NiCu4C4 [P-3m1]
functional: r²SCAN
heat of formation: 0.12 eV per atom

Li3Mg2Be2Al3S10 [P21]
functional: GW (G₀W₀@r²SCAN)
calculated band-gap energy: 6.08 eV

Sr4LaSbTe2Se2 [R3m]
functional: r²SCAN+rVV10
volume per atom: 34.0 Å3/atom

SrMnO3 [C2221]
functional: r²SCAN+U
volume per atom: 11.7 Å3/atom
experimental value: SrMnO3 (P63/mmc): volume = 11.64 Å³/atom (diffraction)

YTh2GeSi4 [Cmcm], (010)-oriented surface
functional: RPBE
ΔE_N (RPBE): -0.47 eV

InSnS2Cl [Pnma]
functional: r²SCAN+rVV10
bulk modulus K: 23 GPa

MnFe3NiAl3 [R-3m]
functional: r²SCAN
magnetization M: 0.71 μB/atom

CuAu-type NiPt, (100)-oriented surface
functional: r²SCAN
vacuum work function: 4.80 eV

Bi2Sn5O13 [P-1]
functional: r²SCAN+rVV10
mass density: 7.28 g/cc
energy relative to competing phases: 94 meV per atom
E_coh: 4.66 eV per atom

ScIn3O6 [R3]
functional: r²SCAN
heat of formation: -2.31 eV per atom

Ba5AgSi2O [I4/mcm]
functional: HSE06
calculated band-gap energy: 0.00 eV

YPd2Si [Pnma], (301)-oriented surface
functional: r²SCAN
surface energy γ: 1.52 J/m²

LiRh2Au2In7 [P-1]
functional: r²SCAN
volume per atom: 20.0 Å3/atom

La2GaAlO6 [R-3]
functional: r²SCAN
volume per atom: 11.3 Å3/atom

ferroelectric LiTaO3 [R3c]
functional: HSE06
calculated band-gap energy: 5.38 eV
experimental value: band gap = 4.8 eV

Cs10LiCu4Nb4AsTe20 [C2]
functional: r²SCAN+rVV10
mass density: 4.91 g/cc
E_coh: 3.45 eV per atom

Ni2Rh3Pt3 [Im-3m], interstitial H
functional: r²SCAN
binding energy (BE) of one additional H atom: -0.14 eV
relaxation volume Ω_rel of an interstitial hydrogen atom: 3.0 Å^3
change in the cell's net magnetic moment due to a single hydrogen interstitial: -0.37 μ_B
decrease in total magnetic moment on adding one H atom: 0.37 μ_B

AgGaTe2 [Pna21]
functional: r²SCAN+rVV10
heat of formation: -0.30 eV per atom
experimental value: AgGaTe2 (I-42d): formation enthalpy = -119.6 kJ/mol (298 K, EMF)

wadsleyite (Mg2SiO4) [Imma], gap: HSE06, wavelength: 589, thickness: 500
functional: r²SCAN with independent particles and HSE06's gap, at 589 nm
refractive index n at 589 nm (below the direct band gap): 1.67
birefringence at 589 nm (if below the direct band gap): 0.010

K2(NO2)(NO3) [P21/m], (10-1)-oriented surface
functional: r²SCAN
surface energy γ: 0.18 J/m²

Sr2AlSi2O6N [P-421m], (001)-oriented surface
functional: band alignment in G0W0 (on r²SCAN's bands)
IP (G0W0, most stable surface): 4.14 eV
one-shot GW electron affinity at the most stable facet: -2.62 eV

ordered Ba0.2Sr0.8O [R-3m], (10-122)-oriented surface
functional: r²SCAN+rVV10
electron affinity at the semilocal level: 0.50 eV
semilocal IP: 3.85 eV

LaCuSi [I41md]
functional: r²SCAN
volume per atom: 21.4 Å3/atom
experimental value: LaCuSi (P63/mmc): volume = 21.41 Å³/atom (diffraction)

Al2TiO5 [P2/m]
functional: HSE06
calculated band-gap energy: 4.10 eV